Simulation summary

Task: estimate the hybrid DFT (HSE06) result for Pb10TeSSe8 in P-1.
Answer: V/N 29.6 Å³ per atom

Q: What does DFT-PBEsol give for Li2CaI4 in C2/m?
A: The V/N is 35.2 Å³ per atom.

Task: estimate the DFT (r2SCAN) result for TiAgZnIn in P4mm.
Answer: V/N 17.3 Å³ per atom

Q: What does PET-MAD-S 1.6 (machine-learned potential) give for WNbSi2P2 in P4mm?
A: The V/N is 14.6 Å³ per atom.

Task: estimate the DFT-PBEsol result for Ni2Se3 in R-3c.
Answer: V/N 16.7 Å³ per atom

Task: estimate the MACE-MPA-0 (machine-learned potential) result for MoZr2N3 in P2_1/m.
Answer: V/N 11.7 Å³ per atom

Task: estimate the DFT-PBEsol result for Ba2Ta15O32 in R-3.
Answer: V/N 12.6 Å³ per atom
In the lab, it shows a volume of 12.61 Å³/atom (diffraction).

Q: What does PET-OMAD-S (machine-learned potential) give for SrMg5Se2S4 in C2?
A: The V/N is 19.8 Å³ per atom.

Q: What does DFT (r2SCAN) give for FrRbK2Br3Cl in Pm?
A: The V/N is 39.8 Å³ per atom.

Task: estimate the DFT (r2SCAN) result for LaZrCu in Cmcm.
Answer: V/N 23.6 Å³ per atom

Q: What does MACE-MPA-0 (machine-learned potential) give for Mn5Co6Si in Immm?
A: The V/N is 11.6 Å³ per atom.

Q: What does DFT-PBEsol give for W2Mo4NbCrC8 in Cm?
A: The V/N is 10.1 Å³ per atom.

Q: What does SCAN+rVV10 give for TiTaNi2Si4 in Pmm2?
A: The V/N is 13.1 Å³ per atom.

Q: What does DFT-PBEsol give for Pd3NiGe8 in C2?
A: The V/N is 16.5 Å³ per atom.

Task: estimate the PET-OMat-S (machine-learned potential) result for CaMnOS in Cmc21 (remark: not the ground state).
Answer: V/N 19.1 Å³ per atom

Q: What does DFT (r2SCAN) give for Ni2ZrGe2 in I4/mmm?
A: The V/N is 14.6 Å³ per atom.

Task: estimate the PET-OMat-S+D3(BJ) (machine-learned potential) result for CsSrCl3 in P4/mbm.
Answer: V/N 35.2 Å³ per atom

Task: estimate the DFT-PBEsol result for MgCuAs in P6_3mc.
Answer: V/N 16.1 Å³ per atom
When MgCuAs (P4/nmm) is measured, the volume is 16.31 Å³/atom (diffraction).

Q: What does DFT-PBEsol give for AlIn3S4 in Pm?
A: The V/N is 22.4 Å³ per atom.

Q: What does r2SCAN+SOC give for HfZr2N in Immm?
A: The V/N is 18.1 Å³ per atom.

Task: estimate the r2SCAN+rVV10 result for NaCl-type CdS.
Answer: V/N 20.1 Å³ per atom
In the lab, CdS (F-43m) shows a volume of 24.81 Å³/atom (diffraction).

Task: estimate the DFT (r2SCAN) result for Rh2Al3In3 in Pmc2_1.
Answer: V/N 18.3 Å³ per atom

Task: estimate the DFT (r2SCAN) result for CdHg3S2TeSe in Imm2.
Answer: V/N 29.1 Å³ per atom

Q: What does r2SCAN+D4 give for InGa3N3As in Cm?
A: The V/N is 14.8 Å³ per atom.

Task: estimate the DFT-PBEsol result for Zr2RuOsFe2Sn2 in P-42m.
Answer: V/N 15.6 Å³ per atom

Q: What does MACE-MPA-0 (machine-learned potential) give for Cu2V2O7 in Fdd2 (remark: not the ground state)?
A: The V/N is 13.5 Å³ per atom.
In experiments on it, the volume is 12.71 Å³/atom (diffraction).

Task: estimate the DFT-PBEsol result for HfSiO4 in I41/amd.
Answer: V/N 10.7 Å³ per atom
Measurements on it find a volume of 10.73 Å³/atom (diffraction).

Q: What does DFT-PBEsol give for AgTaO3 in P4/mbm?
A: The V/N is 12.0 Å³ per atom.
In experiments on AgTaO3 (R3c), the volume is 12.10 Å³/atom (diffraction).

Task: estimate the r2SCAN+D3(BJ) result for MoWTe4 in Pmn21.
Answer: V/N 26.0 Å³ per atom

Task: estimate the DFT (r2SCAN) result for CoPS in P2_1/c.
Answer: V/N 13.4 Å³ per atom

Task: estimate the SCAN+rVV10 result for ZrGeO4 in I4_1/amd.
Answer: V/N 11.7 Å³ per atom
In experiments on ZrGeO4 (I41/a), the volume is 10.41 Å³/atom (diffraction).

Task: estimate the SevenNet-l3i5 (machine-learned potential) result for Ta2Co2AlSb in I-42d.
Answer: V/N 17.0 Å³ per atom